First-principles data

Task: estimate the HSE06@PBE result for SnWO₅ (Pm) (+0.75% equibiaxial strain in (001)).
Answer: computed direct gap E_g,dir 2.647 eV

Task: estimate the HSE03 result for MgHgHF₃ (Cmcm).
Answer: computed direct gap E_g,dir 4.572 eV

Q: What does GW (G0W0@PBE) give for galena (lead(II) sulfide) (Fm3̄m) (-1.5% strain applied along the [001] axis)?
A: The computed direct gap E_g,dir is 0.563 eV.
Experimentally, unstrained PbS (rocksalt, Fm-3m) has a smallest direct gap of 0.41 eV (300 K, direct).

Task: estimate the DFT (PBE) result for ferroelectric orthorhombic hafnia.
Answer: computed direct gap E_g,dir 4.791 eV
Measurements on HfO2 (phase not stated) find a smallest direct gap of 5.9 eV.

Q: What does HSE06@PBE give for In₂GaP₂As (P3m1)?
A: The computed direct gap E_g,dir is 0.822 eV.

Task: estimate the revPBE result for Li₂TiWO₆ (Pmm2).
Answer: computed direct gap E_g,dir 1.980 eV

Task: estimate the PBE0 result for SnGe₅N₈ (R3̄m).
Answer: computed direct gap E_g,dir 3.644 eV

Task: estimate the PBE0 result for 2H-silicon carbide (-0.75% equibiaxial strain in (0001)).
Answer: computed direct gap E_g,dir 5.866 eV
As measured, unstrained SiC (3C, F-43m) has a smallest direct gap of 6.0 eV (298 K).

Q: What does GW (G0W0@PBE) give for GeO (germanium(II) oxide) (P4/nmm) (at 1 GPa)?
A: The computed direct gap E_g,dir is 2.480 eV.

Q: What does DFT (PBE) give for GeSnO₄ (P4̄m2)?
A: The computed direct gap E_g,dir is 0.715 eV.

Task: estimate the vdW-DF-C09 result for Mg₂GeO₂Se₂ (Cm) (-4.5% strain along [010], no Poisson relaxation).
Answer: computed direct gap E_g,dir 0.454 eV

Task: estimate the GW (G0W0@PBE) result for C (carbon) (Fd3̄m).
Answer: computed direct gap E_g,dir 7.294 eV
When it is measured, the smallest direct gap is 7.3 eV (diamond, Γ25'v to Γ15c).

Task: estimate the PBE0@PBE result for YLuSi₂O₇ (C2).
Answer: computed direct gap E_g,dir 7.415 eV

Q: What does DFT (PBEsol) give for a 2D slab of W₂Se₃S (both in-plane lattice constants changed by +2%)?
A: The computed direct gap E_g,dir is 1.487 eV.

Q: What does HSE06@PBE give for pyrite-type magnesium ditelluride?
A: The computed direct gap E_g,dir is 1.788 eV.

Q: What does DFT (PBEsol) give for ilmenite-type ZnSnO3 (R-3)?
A: The computed direct gap E_g,dir is 1.524 eV.
Experimentally, it has an optical gap of 3.7 eV (at an unstated temperature, by optical absorption).

Task: estimate the DFT (PBEsol) result for defect chalcopyrite mercury gallium selenide (I4̄) (-2% equibiaxial strain in (001)).
Answer: computed direct gap E_g,dir 0.921 eV
In the lab, unstrained HgGa2Se4 (thiogallate, I-4) shows a smallest direct gap of 1.95 eV (300 K, optical).

Q: What does DFT (PBEsol) give for berthierite (FeSb2S4) (Pnma) (+2.4% biaxial strain in the (001) plane)?
A: The computed direct gap E_g,dir is 0.409 eV.

Q: What does DFT (PBEsol) give for CdTe (P6422) (+2% uniaxial strain along [0001]) (remark: doubtful: the gap is so narrow that the bands may be crossed or inverted)?
A: The computed direct gap E_g,dir is 0.288 eV.
In the lab, unstrained CdTe (cubic, F-43m) shows a band gap of 1.45 eV.

Q: What does HSE06@PBE give for alpha-Al2O3 (R-3c) (at 7.5 GPa)?
A: The computed direct gap E_g,dir is 8.354 eV.
In the lab, Al2O3 (R-3c) at ambient pressure shows a band gap of 8.8 eV.

Q: What does PBE0@PBE give for fersmite (calcium metaniobate) (biaxially strained by +1.5% in the (001) plane, cell otherwise fixed)?
A: The computed direct gap E_g,dir is 6.599 eV.

Task: estimate the DFT (r2SCAN) result for Al₂CS (R3m) (+1% strain along [11̄00], no Poisson relaxation).
Answer: computed direct gap E_g,dir 2.136 eV

Q: What does DFT (PBE) give for La₄Y₂O₉ (C2/m)?
A: The computed direct gap E_g,dir is 4.039 eV.

Task: estimate the DFT (PBE) result for InGa3Al2As6 (C2) (+1.8% shear strain between [001] and [010]).
Answer: computed direct gap E_g,dir 0.476 eV

Task: estimate the hybrid DFT (HSE06) result for Sc5AlN6 (C2/m) (+3% biaxial strain in the (001) plane).
Answer: computed direct gap E_g,dir 1.411 eV

Q: What does DFT (r2SCAN) give for MgZnO2 (P-4m2)?
A: The computed direct gap E_g,dir is 2.509 eV.
As measured, MgZnO2 (alloy, P63mc) has a band gap of 4.5 eV (film).

Task: estimate the DFT (r2SCAN) result for GaAl₂B₂As₅ (Imm2) (-1% strain applied along the [100] axis).
Answer: computed direct gap E_g,dir 0.718 eV

Q: What does PBE0 give for A-type Y2O3 (P-3m1) (on the lattice of Gd2O3)?
A: The computed direct gap E_g,dir is 6.629 eV.
In experiments on unstrained Y2O3 (Ia-3), the band gap is 5.6 eV (approximate).

Task: estimate the PBE0 result for Li₂SnN₂ (P3̄m1).
Answer: computed direct gap E_g,dir 4.167 eV

Task: estimate the HSE06+D3(BJ) result for LaCuOTe (lanthanum copper oxytelluride) (P4/nmm).
Answer: computed direct gap E_g,dir 2.171 eV
Measurements on it find a band gap of 2.4 eV (powder, optical measurement).

Task: estimate the GW (G0W0@PBE) result for rhombohedral potassium niobium oxide (at 2 GPa).
Answer: computed direct gap E_g,dir 4.168 eV

Task: estimate the HSEsol result for Al₃GaO₆ (R3).
Answer: computed direct gap E_g,dir 6.722 eV
Measurements on Al3GaO6 (alloy, R-3c) find a band gap of 7.88 eV (film, XPS energy-loss onset).